Calculated properties

r2SCAN run on orthorhombic SnHgRb2 (No. 63) finished: volume = 41.8 Å³/atom
PBE run on ZrCuGe (Pnma) finished: net magnetic moment = 0.00 μB/atom
r2SCAN run on WNiSi (Cmcm), no spin finished: shear modulus = 161 GPa, Young's modulus = 408 GPa
r²SCAN+U run on hexagonal barium manganite (BaMnO3) (No. 185) finished: largest atomic moment = 2.54 μB, magnetisation = 0.00 T, lead of parallel spins over the best other order = -99 meV per magnetic atom; vs expt.: ordered moment = 1.31 μB (for Mn, at 1.7 K, by neutron diffraction, on a powder)
PBE run on orthorhombic cobalt oxyhydroxide (CoO2H) (No. 58) finished: volume = 7.0 Å³/atom; vs expt.: CoO2H (P63/mmc): volume = 7.77 Å³/atom (diffraction)
HSE06 run on CsBe4SbAs2 (P4/mmm) finished: computed least direct gap = 1.19 eV
PBE run on tetragonal ScBa3Se4Cl (No. 140) finished: volume = 31.6 Å³/atom
HSE06 run on Cs3PS4 (I-43m) finished: computed band gap = 3.78 eV